Calculations on CdZn3S3Se (P3m1) with PBEsol+D3(BJ) yield a calculated largest gap near EF of 1.243 eV and a calculated highest occupied to lowest unoccupied eigenvalue gap of 1.243 eV.
With BLYP, we obtain for orthorhombic Ba2In2O5 a calculated largest gap near EF of 1.011 eV and a calculated highest occupied to lowest unoccupied eigenvalue gap of 1.011 eV. As measured, it has an optical gap of 2.94 eV (at an unstated temperature, by diffuse reflectance spectroscopy, on a polycrystal).
Calculations on Cd substituting for Si in SiS2 (P21/c) (1 in 12) with rVV10 yield a calculated largest gap near EF of 1.734 eV and a calculated highest occupied to lowest unoccupied eigenvalue gap of 1.734 eV.
Calculations on wurtzite-derived ZnSiN2 with DFT-HSE06 yield a calculated largest gap near EF of 4.856 eV and a calculated highest occupied to lowest unoccupied eigenvalue gap of 4.856 eV.
Calculations on the Hf(Nb) defect in scheelite LaNbO4 (1 in 8) with DFT-PBEsol yield a calculated largest gap near EF of 4.008 eV and a calculated highest occupied to lowest unoccupied eigenvalue gap of 0.000 eV. In experiments on LaNbO4 (C2/c), the optical gap is 4.35 eV (from a fit that allows for excitons, at an unstated temperature, by diffuse reflectance, on a powder).
Calculations on the Cd(Y) defect in M'-YTaO4 (1 in 4) with DFT-HSE06 yield a calculated largest gap near EF of 4.954 eV, a calculated highest occupied to lowest unoccupied eigenvalue gap of 0.000 eV, a total magnetization of the cell of 1 Bohr magnetons and a largest on-site spin moment of 0.182 Bohr magnetons. Experiment gives YTaO4 (P2/c) an optical gap of 5.1 eV (at an unstated temperature, from absorption and luminescence, on a powder).
Calculations on wurtzite-stannite Cu2ZnGeS4 (Pmn21) with DFT-HSE06 yield a calculated largest gap near EF of 1.830 eV and a calculated highest occupied to lowest unoccupied eigenvalue gap of 1.830 eV. In experiments on Cu2ZnGeS4 (Pmn21), the band gap is 2.2 eV (orthorhombic).
Calculations on Rh2O3(II)-type Fe2O3 with r2SCANh yield a calculated largest gap near EF of 1.700 eV, a calculated highest occupied to lowest unoccupied eigenvalue gap of 1.700 eV and a largest on-site spin moment of 4.148 Bohr magnetons. As measured, Fe2O3 (α, R-3c) has a band gap of 2.2 eV (pure) and an ordered moment of 4.9 μB (for Fe).
With DFT-HSE06, we obtain for Te substituting for Sb (next to 4 In) in In5AlP3Sb3 (Cm) (1 in 9) a calculated largest gap near EF of 0.589 eV and a calculated highest occupied to lowest unoccupied eigenvalue gap of 0.000 eV.
Calculations on ordered Mg0.625Zn0.375O (#139) with HISS yield a calculated largest gap near EF of 5.096 eV and a calculated highest occupied to lowest unoccupied eigenvalue gap of 5.096 eV.
With DFT-HSE06, we obtain for a neutral Ag interstitial in Ag3VSe4 (P-43m) (32-atom cell) (remark: doubtful) a calculated largest gap near EF of 0.566 eV.
Calculations on TiSn3S2Se6 (#156) with r2SCAN+D3(BJ) yield a calculated largest gap near EF of 0.285 eV and a calculated highest occupied to lowest unoccupied eigenvalue gap of 0.285 eV.
With mBEEF, we obtain for the v(Al)⁰ defect (next to 4 Sb) in Ga2Al4AsSb5 (#5) (36-atom cell) a calculated largest gap near EF of 0.600 eV and a calculated highest occupied to lowest unoccupied eigenvalue gap of 0.000 eV.
Calculations on the Sr(La) defect (site 3 of 4) in LaP2 (#9) (1 in 8) with DFT-r2SCAN yield a calculated largest gap near EF of 0.726 eV and a calculated highest occupied to lowest unoccupied eigenvalue gap of 0.000 eV.
Calculations on the Al(In)⁰ defect in BeInAlSe4 (#82) (56-atom cell) with DFT-HSE06 yield a calculated largest gap near EF of 2.583 eV and a calculated highest occupied to lowest unoccupied eigenvalue gap of 2.583 eV.
With vdW-DF-C09, we obtain for a neutral F interstitial in BaLaNO (Pmc21) (32-atom cell) (remark: doubtful) a calculated largest gap near EF of 1.404 eV.